Relaxed structures from a DFT study of Br on O's site in MgAl2O4 (Fd-3m)

They can include metastable forms and reference structures, such as a clean host or a free molecule. Learned potentials proposed many of the starting structures, and made any amorphous part.

A periodic cell (Al52BrMg26O103, charge +2, atomic moments summing to 0.9 μB), relaxed in r2SCAN:
182
Lattice="12.1271 4.0424 0 4.0424 0 12.1271 0 -12.1271 4.0424" pbc="T T T"
Mg 9.089 1.005 1.004
O 1.898 -2.117 1.891
O 9.991 -2.117 1.898
O 4.193 0.127 1.904
O 12.215 0.132 1.875
Al 2.015 -4.022 2.001
Al 8.086 -2.02 2.019
Al 6.109 -0.02 2.012
Al 12.107 2 2.049
O 3.919 -4.138 2.115
O 6.173 -1.908 2.121
O 7.986 -0.114 2.128
O 10.191 2.125 2.142
Mg 7.062 -5.046 3.022
Mg 3.013 -0.985 3.022
Mg 11.096 -0.985 3.015
O 6.18 -8.199 3.924
O 3.911 -5.932 3.923
O 11.963 -5.916 3.879
O 2.114 -4.119 3.906
O 10.202 -4.122 3.92
O 7.962 -1.904 3.926
O 6.169 -0.098 3.917
O 12.004 2.132 3.946
Al 8.09 -8.084 4.015
Al 2.001 -6.005 4.001
Al 10.069 -6.015 4.025
Al 4.034 -4.019 4.024
Al 12.113 -4.003 4.017
Al 6.055 -2.014 4.037
Al 8.078 0.003 4.044
O 10.104 -7.966 4.138
O 1.907 -7.903 4.138
O 8.199 -6.185 4.126
O 5.944 -3.922 4.138
O 4.144 -2.108 4.14
O 12.221 -2.097 4.138
Al 10.088 2.02 4.057
O 4.198 -10.209 4.155
O 1.91 0.111 4.212
O 9.982 0.116 4.154
O 8.185 1.914 4.158
Mg 0.332 -11.777 4.374
Mg 5.045 -7.062 5.016
Mg 9.071 -3.021 5.048
Mg 5.044 0.996 5.054
Mg 13.127 1.013 5.058
Br 1.8 -10.33 5.827
O 6.048 -10.208 5.942
O 8.209 -7.976 5.915
O 9.991 -6.168 5.94
O 1.898 -6.085 5.938
O 4.149 -3.915 5.935
O 12.235 -3.887 5.939
O 5.946 -2.123 5.946
Al 2.02 -7.885 6.039
Al 8.076 -6.059 6.049
Al 6.056 -4.039 6.045
Al 12.086 -1.973 6.043
O 8.174 0.116 5.952
O 9.971 1.915 5.958
Al 4.255 -10.089 6.063
O 3.9 -8.224 6.143
Al 10.075 -8.082 6.093
Al 4.042 -2.014 6.056
Al 10.08 0.008 6.063
Al 14.131 4.017 6.107
O 11.965 -8.232 6.192
O 6.163 -5.963 6.151
O 7.964 -4.16 6.158
O 2.126 -1.918 6.177
O 10.193 -1.907 6.16
O 3.917 -0.106 6.187
O 11.987 -0.096 6.161
Mg 7.121 -9.066 7.085
Mg 11.126 -5.056 7.062
Mg 3.045 -5.011 7.069
Mg 7.065 -1.012 7.071
O 3.898 -10.013 7.93
O 2.107 -8.235 7.921
O 10.198 -8.19 7.99
O 7.96 -5.971 7.956
O 6.161 -4.165 7.955
O 3.918 -1.914 7.987
O 12.001 -1.918 7.951
O 10.192 -0.12 7.965
Al 4.035 -8.078 8.076
Al 12.112 -8.091 8.111
Al 6.052 -6.068 8.063
Al 8.074 -4.055 8.07
Al 10.091 -2.029 8.069
Al 4.029 -0.015 8.092
Al 12.097 -0.007 8.067
Al 14.12 1.99 8.056
O 5.928 -7.989 8.17
O 4.128 -6.187 8.168
O 12.236 -6.17 8.236
O 9.987 -3.944 8.182
O 8.183 -2.142 8.183
O 5.93 0.101 8.203
O 14.007 0.09 8.169
O 12.205 1.9 8.165
Al 2.019 -10.114 8.272
Mg 9.075 -7.067 9.106
Mg 5.058 -3.042 9.077
Mg 13.113 -3.037 9.078
Mg 9.092 1.02 9.074
O 13.973 1.849 9.93
O 4.124 -7.987 9.971
O 12.224 -7.971 10.022
O 5.929 -6.181 9.974
O 8.18 -3.944 9.982
O 9.987 -2.144 9.98
O 12.202 0.088 9.971
Al 8.064 -10.101 10.107
Al 6.046 -8.088 10.098
O 14.033 -6.171 10.079
Al 4.026 -6.061 10.09
Al 12.09 -6.068 10.148
Al 10.093 -4.049 10.097
Al 8.09 -2.035 10.086
Al 6.097 -0.002 10.067
Al 14.111 -0.034 10.072
O 4.148 0.112 10.105
Al 12.095 2.004 10.062
O 6.146 -9.997 10.213
O 7.948 -8.192 10.212
O 10.196 -5.954 10.222
O 12.009 -4.158 10.212
O 3.911 -4.139 10.193
O 6.184 -1.921 10.194
O 14.243 -1.923 10.196
O 7.992 -0.11 10.202
O 10.209 2.136 10.2
Mg 15.031 2.917 10.988
Mg 11.083 -9.092 11.118
Mg 7.053 -5.06 11.101
Mg 11.105 -1.029 11.099
Mg 3.043 -9.075 11.158
O 7.952 -9.993 12.015
O 6.143 -8.195 12.009
O 14.252 -8.215 12.049
O 3.918 -5.945 11.994
O 11.992 -5.945 12.03
O 10.203 -4.148 12.008
O 7.99 -1.911 12.007
O 6.197 -0.151 11.963
O 14.248 -0.094 11.989
O 12.048 2.137 11.984
Al 6.054 -10.101 12.124
Al 8.061 -8.08 12.128
Al 10.08 -6.057 12.133
Al 4.021 -4.034 12.098
Al 12.11 -4.034 12.124
Al 6.092 -2.047 12.106
Al 14.137 -2.013 12.115
Al 8.107 -0.005 12.107
Al 10.155 2.023 12.092
O 9.972 -7.969 12.239
O 8.171 -6.17 12.234
O 5.925 -3.914 12.208
O 14.025 -3.918 12.234
O 12.23 -2.125 12.232
O 4.141 -2.021 12.22
O 10.015 0.118 12.232
O 4.137 -10.239 12.253
Mg 13.119 -7.064 13.127
Mg 5.047 -7.047 13.12
Mg 9.098 -3.034 13.136
O 5.947 -10.217 14.038
O 8.173 -7.969 14.043
O 9.978 -6.169 14.04
O 12.226 -3.923 14.034
Al 4.03 -10.062 14.117
Al 10.09 -8.075 14.14
Al 8.069 -6.053 14.141
Al 14.133 -4.018 14.134
O 3.925 -8.167 14.238
O 12.022 -8.2 14.246
O 6.155 -5.922 14.235
O 14.239 -5.928 14.234
Mg 7.059 -9.092 15.173

A periodic cell (Al24BrMg12O47, charge +2, net moment 1 μB), relaxed in HSE06:
84
Lattice="-8.0847 -4.0424 4.0424 -4.0424 4.0424 8.0847 -4.0424 8.0847 -4.0424" pbc="T T T"
Al -4.039 6.048 -1.991
Al -6.079 8.095 -1.976
O -5.951 6.175 -1.886
O -9.968 3.909 -0.133
O -4.117 6.183 -0.099
O -5.926 7.979 -0.077
Al -2.041 2.067 -0.014
Al -8.05 4.045 0.026
Al -6.002 6.073 0.007
O -3.904 1.889 0.124
O -6.144 4.185 0.132
O -7.958 5.974 0.167
Mg -11.806 4.407 0.319
Mg -7.047 1.02 1.027
Mg -7.063 9.101 1.016
Br -10.327 5.79 1.797
O -3.904 0.099 1.918
O -10.232 1.919 1.893
O -2.118 1.91 1.924
O -7.9 4.181 1.941
O -6.06 5.976 1.932
Al -4.01 2.018 2.042
Al -5.993 4.033 2.027
O -8.213 -0.085 2.1
O -5.918 2.142 2.121
O -4.114 3.922 2.146
Al -7.843 6.078 2.07
O -8.243 7.947 2.116
O -12.258 3.909 2.157
Mg -5.052 -1.006 3.042
Mg -9.115 3.067 3.01
Mg -4.986 7.105 3.083
O -8.251 -1.877 3.874
O -10.024 -0.085 3.912
O -5.928 3.942 3.939
O -8.213 6.181 3.912
O -10.009 7.946 3.881
Al -8.111 0.022 4.014
Al -6.089 2.044 3.988
O -4.156 2.137 3.962
Al -8.093 8.119 4.032
O -6.188 0.142 4.131
O -8.003 1.932 4.122
Al -12.099 4.045 4.074
Al -4.022 4.037 4.054
O -6.21 8.214 4.12
O -7.994 10.096 4.131
O -10.183 4.181 4.225
O -11.958 5.974 4.167
Al -10.054 6.078 4.281
Mg -11.098 1.02 5.078
Mg -7.073 5.045 5.051
Mg -11.108 9.101 5.062
O -7.994 0.142 5.936
O -6.236 1.937 5.888
O -8.005 8.214 5.915
Al -6.098 0.153 6.026
Al -8.136 2.044 6.036
O -11.992 4.185 5.98
Al -14.1 8.095 6.045
Al -10.097 4.033 6.131
O -3.915 4.164 6.073
O -10.193 5.976 6.065
Al -12.118 6.073 6.122
O -5.985 6.201 6.14
Al -6.072 8.095 6.052
O -10.003 2.142 6.206
O -8.185 3.943 6.196
O -14.01 6.176 6.173
O -12.201 7.979 6.199
Mg -5.17 2.967 6.955
Mg -9.082 -1.006 7.072
Mg -9.041 7.105 7.139
O -8.162 2.137 7.968
O -9.979 3.922 8.011
O -12.223 6.183 8.008
Al -10.082 2.018 8.115
Al -8.071 4.036 8.102
Al -14.116 6.049 8.086
O -10.206 0.099 8.22
O -12 1.889 8.221
O -6.052 4.164 8.209
O -10.2 1.911 10.007
Al -12.138 2.067 10.084

A periodic cell (Al24BrMg12O47, charge +1), relaxed in HSE06 with forces of up to 0.30 eV/Å left:
84
Lattice="-8.0847 -4.0424 4.0424 -4.0424 4.0424 8.0847 -4.0424 8.0847 -4.0424" pbc="T T T"
Al -4.049 6.053 -1.994
Al -6.067 8.077 -1.974
O -5.95 6.157 -1.899
O -9.966 3.889 -0.145
O -4.127 6.17 -0.097
O -5.931 7.968 -0.08
Al -2.038 2.062 -0.009
Al -8.054 4.045 0.017
Al -6.015 6.056 -0.006
O -3.903 1.892 0.127
O -6.132 4.159 0.127
O -7.899 5.966 0.126
Mg -11.724 4.464 0.4
Mg -7.047 1.022 1.026
Mg -7.055 9.096 1.009
Br -10.281 5.885 1.843
O -3.904 0.1 1.924
O -10.232 1.914 1.893
O -2.115 1.909 1.925
O -7.895 4.161 1.928
O -6.078 5.966 1.931
Al -4.009 2.019 2.046
Al -6.002 4.037 2.018
Al -7.885 6.073 2.026
O -8.212 -0.087 2.103
O -5.915 2.143 2.123
O -4.113 3.924 2.147
O -8.231 7.971 2.117
O -12.269 3.889 2.158
Mg -9.125 3.079 3
Mg -5.046 -1.018 3.068
Mg -5.003 7.091 3.078
O -8.25 -1.871 3.875
O -10.022 -0.087 3.912
O -5.929 3.949 3.938
O -8.223 6.186 3.902
O -10.008 7.971 3.893
Al -8.107 0.031 4.018
Al -6.087 2.054 3.991
O -4.151 2.139 3.962
Al -8.094 8.112 4.03
O -6.189 0.17 4.123
O -8.004 1.947 4.119
Al -12.107 4.046 4.07
Al -4.02 4.037 4.055
O -6.205 8.208 4.126
O -7.991 10.083 4.134
O -10.196 4.162 4.228
O -11.999 5.966 4.225
Al -10.099 6.073 4.24
Mg -7.086 5.055 5.039
Mg -11.098 1.023 5.078
Mg -11.116 9.096 5.068
O -8.002 0.169 5.936
O -6.231 1.958 5.894
O -7.998 8.208 5.919
Al -6.092 0.165 6.033
Al -8.134 2.054 6.037
O -11.998 4.159 5.992
O -10.194 5.967 6.047
Al -6.075 8.097 6.049
Al -10.107 4.037 6.121
O -3.915 4.165 6.054
Al -12.13 6.056 6.109
O -5.982 6.197 6.142
Al -14.099 8.077 6.058
O -10.002 2.143 6.21
O -8.187 3.948 6.197
O -14.023 6.157 6.175
O -12.205 7.968 6.194
Mg -5.148 2.98 6.977
Mg -9.057 -1.018 7.078
Mg -9.046 7.091 7.121
O -8.163 2.14 7.973
O -9.977 3.924 8.01
O -12.221 6.169 7.998
Al -10.079 2.018 8.116
Al -8.068 4.038 8.105
Al -14.118 6.052 8.076
O -10.201 0.099 8.221
O -11.998 1.891 8.221
O -6.071 4.165 8.21
O -10.199 1.909 10.01
Al -12.134 2.062 10.086

A periodic cell (Al24BrMg12O47, net moment 1 μB), relaxed in HSE06 with forces of up to 0.26 eV/Å left:
84
Lattice="-8.0847 -4.0424 4.0424 -4.0424 4.0424 8.0847 -4.0424 8.0847 -4.0424" pbc="T T T"
Al -4.047 6.054 -1.994
Al -6.067 8.078 -1.976
O -5.949 6.159 -1.893
O -9.96 3.892 -0.144
O -4.124 6.171 -0.098
O -5.932 7.971 -0.081
Al -2.038 2.061 -0.01
Al -8.053 4.045 0.013
Al -6.013 6.058 -0.006
O -3.905 1.892 0.128
O -6.132 4.158 0.127
O -7.897 5.963 0.127
Mg -11.728 4.458 0.397
Mg -7.048 1.02 1.025
Mg -7.06 9.1 1.013
Br -10.283 5.882 1.841
O -3.905 0.099 1.922
O -10.227 1.917 1.898
O -2.112 1.912 1.925
O -7.894 4.162 1.924
O -6.071 5.961 1.925
Al -4.007 2.017 2.043
Al -6.001 4.035 2.016
Al -7.879 6.074 2.028
O -8.213 -0.087 2.105
O -5.917 2.142 2.121
O -4.113 3.922 2.148
O -8.233 7.966 2.114
O -12.268 3.893 2.164
Mg -9.122 3.085 3.002
Mg -5.043 -1.017 3.069
Mg -5.008 7.091 3.078
O -8.248 -1.868 3.877
O -10.02 -0.087 3.912
O -5.93 3.949 3.931
O -8.223 6.182 3.902
O -10.01 7.966 3.892
Al -8.107 0.031 4.018
Al -6.089 2.054 3.989
O -4.153 2.139 3.954
Al -8.096 8.113 4.028
O -6.192 0.168 4.122
O -8.009 1.945 4.116
Al -12.112 4.045 4.072
Al -4.022 4.036 4.058
O -6.205 8.21 4.13
O -7.981 10.089 4.143
O -10.201 4.162 4.231
O -11.998 5.963 4.227
Al -10.097 6.074 4.246
Mg -7.083 5.054 5.042
Mg -11.099 1.02 5.076
Mg -11.112 9.1 5.064
O -8.003 0.168 5.932
O -6.24 1.965 5.885
O -7.995 8.21 5.92
Al -6.09 0.173 6.035
Al -8.135 2.054 6.036
O -11.997 4.158 5.992
Al -6.075 8.099 6.05
Al -10.108 4.035 6.124
O -3.913 4.167 6.056
O -10.2 5.96 6.053
Al -12.131 6.058 6.111
O -5.98 6.2 6.145
Al -14.1 8.078 6.057
O -10.004 2.141 6.207
O -8.194 3.949 6.195
O -14.018 6.159 6.175
O -12.205 7.971 6.192
Mg -5.148 2.971 6.977
Mg -9.055 -1.017 7.082
Mg -9.046 7.09 7.117
O -8.17 2.139 7.971
O -9.977 3.922 8.012
O -12.222 6.171 8.001
Al -10.081 2.017 8.117
Al -8.067 4.036 8.103
Al -14.118 6.054 8.077
O -10.202 0.099 8.22
O -11.997 1.892 8.22
O -6.069 4.167 8.212
O -10.2 1.912 10.012
Al -12.135 2.06 10.087

A periodic cell (Al24BrMg12O47, charge -1), relaxed in HSE06:
84
Lattice="-8.0847 -4.0424 4.0424 -4.0424 4.0424 8.0847 -4.0424 8.0847 -4.0424" pbc="T T T"
Al -3.981 6.119 -2.024
O -5.905 6.169 -1.959
Al -6.061 8.066 -1.985
O -9.875 3.986 -0.161
O -4.084 6.166 -0.16
Al -5.938 5.991 -0.098
O -5.967 7.932 -0.079
Al -2.045 2.012 -0.02
Al -8.006 4.035 -0.042
O -6.086 4.062 0.019
O -7.807 5.91 0.006
O -3.921 1.866 0.112
Mg -11.663 4.449 0.464
Mg -7.087 1.013 1.022
Mg -7.138 8.968 1.158
O -5.824 5.767 1.772
Br -10.188 5.953 1.848
O -3.921 0.067 1.925
O -2.122 1.88 1.912
Al -5.94 3.953 1.94
O -7.821 4.174 1.888
Al -7.65 6.083 1.908
Al -10.119 0.044 2.011
O -10.143 1.938 1.955
O -8.206 -0.113 2.126
Al -4.001 1.963 2.063
O -5.917 2.092 2.12
O -4.064 3.831 2.143
O -12.283 3.991 2.237
O -8.537 8.968 2.497
Mg -9.106 3.178 3.003
Mg -5.134 7.056 3.041
Mg -5.063 -1.029 3.112
O -8.253 -1.901 3.886
O -10.041 -0.12 3.918
O -5.926 3.939 3.888
O -10.138 7.887 3.941
Al -8.026 7.882 3.883
Al -8.125 0.022 4.029
Al -6.118 2.063 4.004
O -4.157 2.097 3.97
O -8.069 1.938 4.075
Al -4.023 4.001 4.057
Al -12.158 4.051 4.085
O -6.195 0.198 4.185
O -12.057 5.936 4.242
O -6.174 8.275 4.166
O -10.258 4.146 4.254
Al -10.151 6.052 4.291
O -8.333 6.111 4.269
O -7.814 10.531 4.313
Mg -11.142 1 5.062
Mg -7.062 4.953 5.111
Mg -11.126 9.105 5.07
O -7.978 8.285 5.846
O -8.059 0.189 5.939
O -6.435 2.137 5.866
Al -8.235 2.083 6.012
O -12.071 4.132 6.008
O -3.929 4.156 6.011
Al -6.162 0.317 6.147
Al -10.187 4.035 6.147
O -10.309 5.925 6.106
Al -12.189 6.041 6.116
O -5.99 6.193 6.143
O -12.214 7.952 6.146
Al -14.108 8.077 6.056
O -10.077 2.133 6.211
O -8.299 3.954 6.215
O -14.046 6.177 6.193
Mg -5.024 2.794 6.959
Mg -8.987 7.036 6.969
Mg -9.073 -1.045 7.084
O -8.222 2.124 7.979
O -10.022 3.903 8.034
O -12.236 6.183 8.007
Al -10.125 2.014 8.124
Al -8.083 4.01 8.1
Al -14.118 6.127 8.118
O -10.213 0.1 8.211
O -12.039 1.887 8.207
O -6.111 4.123 8.174
O -10.222 1.917 10.014
Al -12.157 2.034 10.086

A periodic cell (Al24BrMg12O47, net moment 1 μB), relaxed in HSE06 with forces of up to 0.20 eV/Å left:
84
Lattice="-8.0847 -4.0424 4.0424 -4.0424 4.0424 8.0847 -4.0424 8.0847 -4.0424" pbc="T T T"
Al -4.002 6.089 -1.959
Al -6.053 8.057 -1.984
O -5.915 6.157 -1.904
O -9.938 3.918 -0.133
O -4.101 6.174 -0.094
O -5.934 7.951 -0.083
Al -2.031 2.008 -0.019
Al -8.036 4.029 -0.01
Al -5.987 6.029 -0.027
O -3.899 1.858 0.125
O -6.106 4.104 0.097
O -7.856 5.897 0.052
Mg -11.75 4.396 0.404
Mg -7.068 1.009 1.035
Mg -7.1 9.016 1.074
Br -10.252 5.95 1.8
O -3.904 0.066 1.923
O -10.177 1.901 1.943
O -2.109 1.878 1.915
O -7.868 4.143 1.913
O -5.973 5.845 1.888
Al -5.964 3.981 1.983
Al -7.799 6.019 2
O -8.215 -0.118 2.109
Al -3.997 1.976 2.06
O -5.912 2.109 2.118
O -4.082 3.867 2.143
O -12.25 3.937 2.212
O -8.487 8.781 2.375
Mg -9.133 3.122 2.998
Mg -5.054 -1.023 3.112
Mg -5.058 7.084 3.065
O -8.248 -1.9 3.88
O -10.034 -0.128 3.917
O -5.934 3.943 3.906
O -8.22 6.229 3.906
Al -8.125 0.022 4.021
Al -6.122 2.063 3.991
O -4.158 2.119 3.959
O -10.093 7.953 3.975
Al -8.126 8.157 4.037
O -8.066 1.936 4.08
Al -4.021 4.011 4.055
Al -12.124 4.063 4.08
O -6.219 8.239 4.138
O -6.211 0.197 4.152
O -10.209 4.185 4.231
O -12.022 5.961 4.226
Al -10.121 6.092 4.235
O -7.9 10.276 4.298
Mg -7.091 5.033 5.038
Mg -11.107 0.997 5.074
Mg -11.15 9.129 5.104
O -8.054 0.186 5.94
O -6.412 2.09 5.86
O -7.993 8.23 5.922
Al -8.217 2.087 6.007
O -3.92 4.14 6.043
O -12.023 4.159 6.001
O -10.223 5.962 6.049
Al -6.165 0.283 6.099
Al -10.143 4.054 6.133
Al -12.157 6.056 6.103
O -5.994 6.185 6.134
Al -14.111 8.069 6.064
Al -6.076 8.093 6.054
O -10.057 2.153 6.207
O -8.256 3.98 6.188
O -14.031 6.162 6.186
O -12.221 7.953 6.179
Mg -5.023 2.757 6.912
Mg -9.077 -1.033 7.083
Mg -9.022 7.058 7.088
O -8.204 2.137 7.968
O -10 3.923 8.021
O -12.221 6.167 8
Al -10.105 2.023 8.124
Al -8.063 4.013 8.095
Al -14.111 6.081 8.107
O -10.209 0.105 8.218
O -12.021 1.883 8.219
O -6.054 4.107 8.182
O -10.21 1.909 10.019
Al -12.148 2.03 10.092

A periodic cell (Al24BrMg12O47, charge +3, net moment 2 μB), relaxed in HSE06 with forces of up to 0.12 eV/Å left:
84
Lattice="-8.0847 -4.0424 4.0424 -4.0424 4.0424 8.0847 -4.0424 8.0847 -4.0424" pbc="T T T"
Al -4.004 6.011 -1.991
O -5.884 6.243 -1.903
O -9.958 3.97 -0.065
O -4.097 6.213 -0.111
O -5.903 8.008 -0.083
Al -2.048 2.073 -0.019
Al -7.972 4.064 0.03
Al -5.979 6.093 0.013
O -3.897 1.876 0.127
O -6.098 4.198 0.12
O -7.905 5.979 0.147
Mg -11.928 4.361 0.197
Mg -7.047 1.024 1.03
Mg -7.056 9.116 1.038
Br -10.399 5.616 1.726
O -3.91 0.096 1.918
O -10.225 1.915 1.899
O -2.12 1.915 1.925
O -7.876 4.178 1.932
O -6.047 5.985 1.928
Al -4.015 2.023 2.043
Al -5.98 4.037 2.034
Al -7.838 6.071 2.043
O -8.224 -0.087 2.088
Al -2.076 0.052 2.072
O -5.914 2.141 2.119
O -4.109 3.922 2.146
O -8.27 7.928 2.094
O -12.19 3.97 2.167
Mg -9.103 3.077 3.021
Mg -5.045 -1.017 3.052
Mg -4.984 7.088 3.103
O -8.261 -1.871 3.863
O -10.037 -0.087 3.9
O -5.924 3.939 3.946
O -8.245 6.162 3.879
O -10.031 7.928 3.854
Al -8.117 0.019 4.008
Al -6.094 2.036 3.98
O -4.154 2.133 3.97
Al -4.025 4.032 4.048
Al -8.109 8.092 4.015
O -6.196 0.116 4.128
O -8.007 1.923 4.117
O -6.226 8.203 4.107
O -7.99 10.121 4.135
Al -12.094 4.064 4.152
O -10.193 4.178 4.249
O -11.978 5.979 4.219
Al -10.082 6.071 4.287
Mg -7.088 5.043 5.037
Mg -11.095 1.024 5.078
Mg -11.086 9.116 5.068
O -7.997 0.116 5.929
O -6.255 1.919 5.87
O -8.017 8.203 5.898
Al -6.119 0.144 6.006
Al -8.144 2.036 6.03
O -12.005 4.198 6.027
Al -6.076 8.077 6.048
Al -10.091 4.037 6.145
O -3.909 4.16 6.106
O -10.196 5.985 6.078
Al -12.112 6.093 6.145
O -5.995 6.198 6.13
O -10.005 2.141 6.211
O -8.179 3.939 6.2
O -14.028 6.243 6.241
O -12.207 8.008 6.221
Mg -5.201 2.937 6.924
Mg -9.072 -1.017 7.08
Mg -9.022 7.088 7.14
O -8.154 2.133 7.97
O -9.979 3.922 8.015
O -12.235 6.213 8.027
Al -10.082 2.023 8.109
Al -8.077 4.032 8.099
Al -14.115 6.011 8.12
O -10.206 0.096 8.215
O -11.997 1.876 8.228
O -6.019 4.16 8.215
Al -10.052 0.052 10.049
O -10.199 1.916 10.005
Al -12.143 2.073 10.076

A periodic cell (Al24BrMg12O47, charge +3, net moment 2 μB), relaxed in DD-RSH-CAM with forces of up to 0.11 eV/Å left:
84
Lattice="-8.0847 -4.0424 4.0424 -4.0424 4.0424 8.0847 -4.0424 8.0847 -4.0424" pbc="T T T"
Al -3.998 5.975 -1.991
O -5.855 6.265 -1.909
O -9.948 3.956 -0.08
O -4.102 6.219 -0.116
O -5.899 8.012 -0.091
Al -2.05 2.077 -0.021
Al -7.936 4.065 0.021
Al -5.978 6.096 0.008
O -3.891 1.869 0.129
O -6.084 4.196 0.113
O -7.874 5.972 0.128
Mg -11.934 4.394 0.191
Mg -7.048 1.027 1.035
Mg -7.058 9.123 1.04
Br -10.377 5.635 1.748
O -3.919 0.103 1.913
O -10.228 1.898 1.896
O -2.129 1.911 1.927
O -7.862 4.169 1.912
O -6.06 5.978 1.92
Al -4.022 2.032 2.04
Al -5.978 4.037 2.028
Al -7.851 6.058 2.024
O -8.226 -0.089 2.089
Al -2.111 0.058 2.071
O -5.91 2.149 2.124
O -4.113 3.926 2.143
O -8.265 7.923 2.102
O -12.204 3.956 2.177
Mg -9.103 3.08 3.022
Mg -5.053 -1.016 3.064
Mg -4.994 7.072 3.103
O -8.278 -1.861 3.847
O -10.036 -0.089 3.899
O -5.919 3.938 3.937
O -8.252 6.155 3.872
O -10.022 7.923 3.86
Al -8.116 0.024 4.009
Al -6.09 2.041 3.983
O -4.15 2.144 3.964
Al -4.028 4.034 4.032
Al -8.112 8.062 4.013
O -6.2 0.141 4.132
O -8.001 1.928 4.123
O -6.23 8.193 4.119
Al -12.103 4.065 4.188
O -7.971 10.114 4.154
O -10.213 4.169 4.263
O -11.997 5.972 4.251
Al -10.101 6.058 4.274
Mg -7.088 5.038 5.036
Mg -11.09 1.027 5.076
Mg -11.085 9.123 5.067
O -7.993 0.141 5.925
O -6.248 1.92 5.877
O -8.006 8.193 5.895
Al -6.119 0.145 6.006
Al -8.141 2.041 6.034
O -12.011 4.196 6.041
Al -10.096 4.037 6.147
O -3.897 4.171 6.116
O -10.204 5.978 6.064
Al -12.116 6.096 6.146
O -5.994 6.195 6.131
Al -6.068 8.06 6.057
O -10.001 2.149 6.215
O -8.187 3.938 6.206
O -12.215 8.012 6.226
O -14.034 6.265 6.269
Mg -5.186 2.934 6.939
Mg -9.06 -1.016 7.071
Mg -9.021 7.072 7.131
O -8.161 2.144 7.975
O -9.981 3.926 8.011
O -12.24 6.219 8.023
Al -10.085 2.033 8.102
Al -8.093 4.034 8.097
Al -14.115 5.975 8.127
O -10.212 0.103 8.205
O -11.996 1.869 8.233
O -6.008 4.171 8.227
Al -10.053 0.058 10.013
O -10.198 1.911 9.995
Al -12.145 2.077 10.075

A periodic cell (Al24BrMg12O47, charge +2, net moment 1 μB), relaxed in DD-RSH-CAM with forces of up to 0.15 eV/Å left:
84
Lattice="-8.0847 -4.0424 4.0424 -4.0424 4.0424 8.0847 -4.0424 8.0847 -4.0424" pbc="T T T"
Al -4.044 6.053 -1.994
Al -6.071 8.088 -1.979
O -5.957 6.169 -1.875
O -9.974 3.9 -0.141
O -4.119 6.182 -0.104
O -5.926 7.974 -0.083
Al -2.04 2.065 -0.015
Al -8.059 4.041 0.026
Al -5.999 6.074 0.006
O -3.9 1.886 0.127
O -6.152 4.191 0.138
O -7.977 5.966 0.186
Mg -11.804 4.409 0.323
Mg -7.049 1.019 1.027
Mg -7.062 9.099 1.015
Br -10.333 5.802 1.791
O -3.897 0.103 1.911
O -10.236 1.916 1.89
O -2.124 1.907 1.922
O -7.897 4.184 1.941
O -6.061 5.973 1.928
Al -4.008 2.019 2.042
Al -5.998 4.029 2.029
O -8.214 -0.09 2.106
O -5.916 2.143 2.125
O -4.122 3.919 2.145
Al -7.829 6.077 2.076
O -8.245 7.942 2.125
O -12.268 3.897 2.151
Mg -5.054 -1.002 3.04
Mg -9.11 3.062 3.015
Mg -4.985 7.108 3.079
O -8.259 -1.875 3.866
O -10.018 -0.09 3.91
O -5.925 3.938 3.937
O -8.216 6.183 3.908
O -9.999 7.941 3.878
Al -8.109 0.024 4.015
Al -6.084 2.045 3.989
O -4.156 2.14 3.957
Al -4.024 4.036 4.05
Al -8.089 8.12 4.035
O -6.188 0.147 4.14
O -7.994 1.929 4.13
Al -12.099 4.04 4.064
O -11.938 5.966 4.146
O -6.211 8.221 4.122
O -7.991 10.093 4.133
O -10.184 4.183 4.227
Al -10.048 6.076 4.296
Mg -11.097 1.019 5.075
Mg -7.07 5.045 5.054
Mg -11.11 9.098 5.062
O -7.984 0.146 5.936
O -6.234 1.944 5.89
O -8.003 8.221 5.913
Al -6.094 0.172 6.029
Al -8.136 2.045 6.04
O -11.987 4.192 5.972
Al -10.096 4.029 6.126
O -3.914 4.169 6.072
O -10.197 5.973 6.064
Al -12.119 6.074 6.126
O -5.982 6.21 6.142
Al -14.104 8.09 6.053
Al -6.073 8.1 6.052
O -10 2.143 6.209
O -8.188 3.938 6.2
O -13.999 6.171 6.169
O -12.208 7.974 6.199
Mg -5.166 2.97 6.958
Mg -9.085 -1.002 7.07
Mg -9.045 7.108 7.14
O -8.168 2.14 7.968
O -9.979 3.919 8.002
O -12.229 6.183 8.006
Al -10.083 2.018 8.117
Al -8.074 4.037 8.1
Al -14.119 6.053 8.082
O -10.213 0.103 8.228
O -11.997 1.886 8.225
O -6.052 4.169 8.21
O -10.202 1.907 10
Al -12.139 2.065 10.084
